{"compound": "Ta2Nb2AsN3", "space_group": "Pmm2", "system": "+1.6% biaxial strain in the (001) plane, other dimensions held", "method": "MACE-MPA-0 (machine-learned potential)", "remark": "doubtful: it relaxed to a cell whose proportions differ from the given one's by over 8%; without LO-TO splitting", "highest zone-center phonon frequency [cm-1]": 431}
{"compound": "Cd3N2", "space_group": "C2/m", "system": "on the lattice of Ca3N2", "method": "r²SCAN", "remark": "without LO-TO splitting", "highest zone-center phonon frequency [cm-1]": 494}
{"compound": "Fe2BaPAs", "space_group": "I4mm", "system": "+1.5% uniaxial strain parallel to [100]", "method": "r²SCAN", "remark": "without LO-TO splitting", "highest zone-center phonon frequency [cm-1]": 417}
{"compound": "Al3GaAsSb3", "space_group": "R3m", "system": "+3% uniaxial strain parallel to [1-100]", "method": "PET-OMat-S+D3(BJ) (machine-learned potential)", "remark": "without LO-TO splitting", "highest zone-center phonon frequency [cm-1]": 357}
{"compound": "In3Al3P2Sb4", "space_group": "P3m1", "method": "r²SCAN", "remark": "without LO-TO splitting", "highest zone-center phonon frequency [cm-1]": 418}
{"compound": "Al2Cu3La", "space_group": "P6/mmm", "method": "GAM", "remark": "without LO-TO splitting", "highest zone-center phonon frequency [cm-1]": 331}
{"compound": "anticotunnite lithia", "lab value": "Li2O (antifluorite, Fm-3m): highest zone-centre phonon = 520 cm⁻¹ (powder, Raman spectroscopy)", "method": "r2SCAN+D3(BJ)-ATM", "remark": "without LO-TO splitting", "highest zone-center phonon frequency [cm-1]": 698}
{"compound": "NiCuN", "space_group": "P4/nmm", "system": "at 12 GPa", "method": "HISS", "remark": "doubtful: it relaxed to a cell whose proportions differ from the given one's by over 8%; without LO-TO splitting", "highest zone-center phonon frequency [cm-1]": 598}
{"compound": "Be7CdS5Se3", "space_group": "P3m1", "system": "(0001) plane strained biaxially by +0.5%", "method": "r²SCAN", "remark": "without LO-TO splitting", "highest zone-center phonon frequency [cm-1]": 635}
{"compound": "rock-salt HfC", "space_group": "Fm-3m", "method": "WC", "remark": "without LO-TO splitting", "highest zone-center phonon frequency [cm-1]": 446}
{"compound": "Pb4Sb2O", "space_group": "I4/mmm", "method": "GGA-PBEsol", "remark": "without LO-TO splitting", "highest zone-center phonon frequency [cm-1]": 142}
{"compound": "TaNi", "space_group": "Cmcm", "method": "r²SCAN", "remark": "without LO-TO splitting", "highest zone-center phonon frequency [cm-1]": 289}
{"compound": "SrH2GeO2BrCl", "space_group": "Cm", "method": "r²SCAN", "remark": "without LO-TO splitting", "highest zone-center phonon frequency [cm-1]": 3695}
{"compound": "AuTi2Hf", "space_group": "P4/mmm", "system": "with the lattice vectors of HfZr2Au", "method": "HSE", "remark": "without LO-TO splitting", "highest zone-center phonon frequency [cm-1]": 190}
{"compound": "KCs3Te2", "space_group": "P-4m2", "method": "PET-OMAD-S (machine-learned potential)", "remark": "without LO-TO splitting", "highest zone-center phonon frequency [cm-1]": 89}
{"compound": "HgCd2Mg2Te5", "space_group": "R3m", "system": "(0001) plane strained biaxially by -2.4%", "method": "GGA-PBEsol", "remark": "without LO-TO splitting", "highest zone-center phonon frequency [cm-1]": 279}